{"compound": "tetragonal O2 Os1", "space_group": "No. 136", "method": "r2SCANh", "spin magnetic moment of Os [Bohr magnetons]": 0.84}
{"compound": "C14 ScOs2", "method": "BEEF-vdW", "spin magnetic moment of Os [Bohr magnetons]": 0.00}
{"compound": "cubic K1 O6 Os2", "space_group": "No. 227", "method": "PBE+D3", "spin magnetic moment of Os [Bohr magnetons]": 0.00}
{"compound": "β-pyrochlore CsOs2O6", "method": "HSE06+D3", "spin magnetic moment of Os [Bohr magnetons]": 1.04}
{"compound": "rhombohedral Ca3 Li1 O6 Os1", "space_group": "No. 167", "experimental value": "ordered moment 2.2 μB (for Os, neutron powder diffraction)", "method": "rev-vdW-DF2", "spin magnetic moment of Os [Bohr magnetons]": 1.20}
{"compound": "hexagonal Laves phase LaOs2", "method": "vdW-DF2", "spin magnetic moment of Os [Bohr magnetons]": 0.00}